Computed values

tetragonal ordered Cd₀.₅Zn₀.₅Te (P4̄m2) / r²SCAN0 / calculated minimum direct band gap 2.798 eV
TlSe-type thallium indium disulfide / HSE06@PBE / calculated minimum direct band gap 1.422 eV; vs experiment: TlInS2 (layered, C2/c): smallest direct gap = 2.58 eV (10 K, absorption and reflection spectroscopy)
monoclinic InGaPAs (Cm), +1.5% strain along the [010] axis, no transverse cell relaxation / DFT (PBEsol) / calculated minimum direct band gap 0.318 eV
orthorhombic TiGeO₄ (Cmmm) / GW (G₀W₀@PBE) / calculated minimum direct band gap 2.737 eV
CuAu-ordered GaAlAs2 (P-4m2) / rSCAN / calculated minimum direct band gap 1.500 eV
hexagonal molybdenum sulfide selenide (P6̄m2) / HSE06@PBE / calculated minimum direct band gap 1.973 eV
Hf3ZrSSe7, sheet / DFT (PBEsol) / calculated minimum direct band gap 0.420 eV
rhombohedral SnPbSTe (R3m) / DFT (LDA) (remark: doubtful: the gap is so narrow that the bands may be crossed or inverted) / calculated minimum direct band gap 0.097 eV
tetragonal stannous fluoride (P4₁2₁2), relaxed from P212121 / HSE06@PBE / calculated minimum direct band gap 4.891 eV
tetragonal InGaAl₂N₄ (P4̄2m), ε_biax = +3% in the (100) plane / PBE+D3(BJ) / calculated minimum direct band gap 1.780 eV
SnHgSeTe, free-standing 2D crystal, +2.25% equibiaxial in-plane strain / WC / calculated minimum direct band gap 0.497 eV
trigonal Ga₂AlAs₃ (P3m1), biaxially strained by -2.4% in the (101̄0) plane, cell otherwise fixed / DFT (PBE) / calculated minimum direct band gap 0.760 eV
monoclinic In₂GeSiO₇ (Cm) / DFT (r2SCAN) / calculated minimum direct band gap 2.873 eV
Ba2ZrTiO6 (P4/mmm) / revPBE / calculated minimum direct band gap 2.015 eV
trigonal MgHgZnS₃ (P3m1), ε_biax = -1.6% in the (0001) plane / GW (G₀W₀@PBE) / calculated minimum direct band gap 1.598 eV
W₃S₄Se₂, free-standing 2D crystal, +3% equibiaxial in-plane strain / PW91 / calculated minimum direct band gap 1.498 eV